Q: What does r2SCAN give for CsBiO3 (R-3)?
A: The formation energy per atom is -1.24 eV/atom.

Task: estimate the PBEsol result for Mg1 Pt1 Zn1 (Imma).
Answer: formation energy per atom -0.63 eV/atom

Task: estimate the r2SCAN+rVV10 result for Ag1 In2 Pd1 Te4 (I-42m).
Answer: formation energy per atom -0.27 eV/atom

Q: What does r2SCAN+U+rVV10 give for RbFe(CO3)2 (R3)?
A: The formation energy per atom is -1.70 eV/atom.

Q: What does HSE06 give for Br4 Cs2 I1 N1 W1 (I4mm)?
A: The formation energy per atom is -1.04 eV/atom.

Q: What does r2SCAN+rVV10 give for Mg3HfO2(BO3)2 (P21/c)?
A: The formation energy per atom is -3.13 eV/atom.

In experiments on GaPO4 (trigonal, P3121), the formation enthalpy is -1413 kJ/mol.
Q: What does HSE06 give for GaPO4 (Pna21)?
A: The formation energy per atom is -2.24 eV/atom.

Task: estimate the r2SCAN result for Ce1 Hf1 O4 (C2/c).
Answer: formation energy per atom -3.70 eV/atom

Task: estimate the HSE06 result for K1 Li1 O1 (Cmce).
Answer: formation energy per atom -1.43 eV/atom

Q: What does r2SCAN give for Br3 Hf1 Na1 O1 (Cmmm)?
A: The formation energy per atom is -2.10 eV/atom.

Q: What does r2SCAN give for ScRhGe (Ima2)?
A: The formation energy per atom is -1.06 eV/atom.

Task: estimate the r2SCAN result for La2NF (Fd-3m).
Answer: formation energy per atom -2.28 eV/atom

Task: estimate the r2SCAN result for C26 Mg6 Zr21 (Fm-3m).
Answer: formation energy per atom -0.57 eV/atom

In the lab, Cl1 In1 (cubic, P213) shows a formation enthalpy of -186.2 kJ/mol (298 K).
Task: estimate the r2SCAN+rVV10 result for Cl1 In1 (P4/nmm).
Answer: formation energy per atom -0.98 eV/atom

Q: What does r2SCAN+rVV10 give for Cs12O3Te2 (P21/m)?
A: The formation energy per atom is -1.10 eV/atom.

In experiments on Dy2 O7 Sn2 (Fd-3m), the formation enthalpy is -3072 kJ/mol (drop solution calorimetry with the oxides' enthalpies).
Q: What does r2SCAN give for Dy2 O7 Sn2 (Fd-3m)?
A: The formation energy per atom is -2.87 eV/atom.

Q: What does r2SCAN+rVV10 give for B1 F7 Sn2 (C2/m) (no spin)?
A: The formation energy per atom is -2.72 eV/atom.

Task: estimate the r2SCAN result for H3 Li1 O5 S1 (Pna21).
Answer: formation energy per atom -1.45 eV/atom

Q: What does PBEsol give for Ca1 Ge1 Zn1 (P63/mmc)?
A: The formation energy per atom is -0.56 eV/atom.

Experimentally, Ge1 Mg1 O3 (phase not stated) has a formation enthalpy of -1208.3 kJ/mol (298 K).
Q: What does r2SCAN give for Ge1 Mg1 O3 (P-31c)?
A: The formation energy per atom is -2.30 eV/atom.

Task: estimate the r2SCAN result for sillenite-type Bi12SiO20.
Answer: formation energy per atom -1.47 eV/atom

Task: estimate the r2SCAN result for Na2Hf8(CN2)5N8 (R-3m).
Answer: formation energy per atom -1.16 eV/atom

Task: estimate the r2SCAN result for Ca2 O7 Ti4 (I4/mmm).
Answer: formation energy per atom -3.03 eV/atom

Measurements on Al2 O3 (corundum, R-3c) find a formation enthalpy of -1675.7 kJ/mol (298 K, calorimetry).
Q: What does r2SCAN give for Al2 O3 (P-1)?
A: The formation energy per atom is -3.26 eV/atom.